We ran r²SCAN on NbP2 (C2/m) (+3% biaxial strain in the (001) plane, other dimensions held) and found that its energy relative to the unstrained cell is 31.75 meV/atom and its mean in-plane stress, positive in tension is 9.741 GPa. We ran GGA-PBEsol on Nb₂CaS₆ (C2/m, no. 12) and found that its formation energy is -1.05 eV/atom. When IrAgCs₂Cl₆ (Fm-3m, no. 225) is calculated with LDA, the computed band gap is 0.32 eV. When Ni₇Cu₅ (P3m1, no. 156) is calculated with MN15-L, the density of states within about 0.4 eV of the Fermi level is 0.963 states/eV per atom, the spin polarisation near the Fermi level is -69.35 % and the largest spin moment on one atom is 0.836 μB. When Ag₂TeI₆ (R-3, no. 148) is calculated with PET-MAD-S 1.6+D3(BJ) (machine-learned potential), the lowest optical phonon at the zone centre (negative if imaginary) is 28.75 cm⁻¹. We ran r²SCAN on Al₄Cu₂NiRh (Amm2, no. 38) and found that its lattice constant a is 2.936 Å, its lattice constant b is 5.890 Å, its lattice constant c is 11.76 Å, its density is 6.477 g/cm³ and its mean distance to the nearest neighbour is 2.522 Å. We ran SevenNet-l3i5 (machine-learned potential) on MnCrMo₂ (Fm-3m, no. 225) and found that its longitudinal speed of sound in a polycrystal is 5.527 km/s, its transverse speed of sound in a polycrystal is 2.676 km/s and its elastic Debye temperature is 381.3 K. We ran GGA-PBEsol on a 2D sheet of UNI and found that its net magnetic moment is 0.67 μB/atom. We ran HSE06 on HgFe₅ (Cmmm, no. 65) and found that its density of states within about 0.2 eV of the Fermi level is 0.430 states/eV per atom, its spin polarisation near the Fermi level is -49.99 % and its largest spin moment on one atom is 3.276 μB. When ZrSnPtSe3Te3 (Cm) (+2.4% biaxial strain in the (100) plane) is calculated with rVV10, the volume is 28.1 Å³/atom. When C₂₀H₂₀AsF₆O₄S₁₂ (P-1, no. 2) (P = 1 GPa) is calculated with PBEsol+D3(BJ), the density of states within about 0.4 eV of the Fermi level is 0.069 states/eV per atom. When CuSbF₆ (P-3m1, no. 164) is calculated with GGA-PBEsol, the density is 3.564 g/cm³, the mean distance to the nearest neighbour is 1.913 Å, the lattice constant a is 5.658 Å and the lattice constant c is 15.09 Å. We ran GGA-PBEsol on NaAc2OsSe6 (Fm-3m) and found that its formation energy is -0.88 eV/atom. We ran r²SCAN on CsCuGeF6 (P312) and found that its volume is 18.4 Å³/atom. When SnV (P6/mmm, no. 191) (+2% biaxial strain in (10-10), no Poisson relaxation) is calculated with r²SCAN, the mean distance to the nearest neighbour is 2.769 Å, the shortest distance from V to its first shell of neighbours is 2.733 Å and the longest distance from V to its first shell of neighbours is 2.843 Å. We ran r²SCAN+D3(BJ) on Bi₃S₃Te₂ (I4/mmm, no. 139) and found that its computed band gap is 0.00 eV. We ran AM05 on HfRu2Cu (P4/mmm) and found that its density of states within about 0.2 eV of the Fermi level is 1.172 states/eV per atom and its mean Fermi velocity is 3.242 10⁵ m/s. When Mo₃W₂Nb₄ (P-3m1, no. 164) (+0.5% (0001) biaxial strain) is calculated with PET-OMat-S (machine-learned potential), the volume is 17.0 Å³/atom. We ran r²SCAN on MAX-phase GaTa₂C (P = 8 GPa) and found that its lattice constant a is 3.069 Å, its lattice constant c is 13.45 Å, its density is 13.44 g/cm³, its mean distance to the nearest neighbour is 2.313 Å, its shortest distance from Ta to its first shell of neighbours is 2.162 Å and its longest distance from Ta to its first shell of neighbours is 2.162 Å. In experiments on GaTa2C (P63/mmc) at ambient pressure, a = 3.104, c = 13.57 Å (cell quoted from ICSD 617926) and the density is 13.05 g/cm³ (theoretical density from lattice parameters). When MoMnSe4 (C2/m) is calculated with r²SCAN+rVV10, the density of states within about 0.2 eV of the Fermi level is 0.511 states/eV per atom, the spin polarisation near the Fermi level is 11.65 % and the largest spin moment on one atom is 3.314 μB. We ran GGA-PBEsol on Cd₂ZnTi (P4/mmm, no. 123) (remark: without LO-TO splitting) and found that its highest zone-center phonon frequency is 232 cm-1. We ran HSE06+D3(BJ) on CTe₂ (Cmce, no. 64) (remark: without LO-TO splitting) and found that its highest zone-center phonon frequency is 1104 cm-1. We ran DSH on C₅H₅NO (P4₁2₁2, no. 92) and found that its computed band gap is 6.16 eV. We ran PET-OMat-S (machine-learned potential) on MnPt6In (P4/mmm) and found that its volume is 15.8 Å³/atom.